Simulation summary

Q: What does r2SCAN+rVV10 give for potassium copper mercury iodide (K₂CuHgI₅) (space group #9)?
A: The net magnetization is 0.00 μB per atom.

Q: What does r2SCAN+rVV10 give for potassium thallium sulfide (KTl₅S₃) (space group #12)?
A: The net magnetization is 0.00 μB per atom.

Q: What does hybrid DFT (HSE06) give for magnesium mercury fluoride (Mg₂HgF₆) (space group #146)?
A: The net magnetization is 0.00 μB per atom.

Q: What does r2SCAN+U give for Li3Fe2V3O8 (space group P-1)?
A: The net magnetization is 0.12 μB per atom.

Task: estimate the hybrid DFT (HSE06) result for barium diselenide (space group #140).
Answer: net magnetization 0.00 μB per atom

Task: estimate the DFT (r2SCAN) result for intermetallic Hf₃ZrOs₅Sn (space group #166).
Answer: net magnetization 0.00 μB per atom

Q: What does DFT (r2SCAN) give for LiCuPaO4 (space group Imma) (remark: the magnetic order is undecided)?
A: The net magnetization is 0.14 μB per atom.

Task: estimate the DFT (r2SCAN) result for manganese cobalt iridium germanide (MnCoIrGe) (space group #131).
Answer: net magnetization 1.25 μB per atom

Q: What does DFT (r2SCAN) give for BaRuSbF (space group #123)?
A: The net magnetization is 0.00 μB per atom.

Q: What does r2SCAN+rVV10 give for manganese chromium fluoride (Mn₂CrF₆) (space group #14)?
A: The net magnetization is 0.00 μB per atom.

Task: estimate the r2SCAN+U result for cubic BaFeO3 (space group Pm-3m).
Answer: net magnetization 0.80 μB per atom
As measured, BaFeO3 (Pm-3m) has a saturation moment per atom of 0.7 μB (cubic perovskite, powder, in a saturating field, magnetisation).

Q: What does DFT (r2SCAN) give for scandium phosphide (Sc₂P) (space group #166)?
A: The net magnetization is 0.00 μB per atom.

Q: What does DFT-PBE give for Si₃B₇C₃P₇ (space group #160)?
A: The net magnetization is 0.00 μB per atom.

Q: What does DFT (r2SCAN) give for yttrium palladium arsenide (YPdAs) (space group #62)?
A: The net magnetization is 0.00 μB per atom.

Task: estimate the r2SCAN+U+rVV10 result for chromium vanadium molybdenum oxide (CrVMo₂O₆) (space group #146) (remark: the magnetic order is undecided).
Answer: net magnetization 0.00 μB per atom

Task: estimate the DFT (r2SCAN) result for TiAl3-type HfGa₃.
Answer: net magnetization 0.00 μB per atom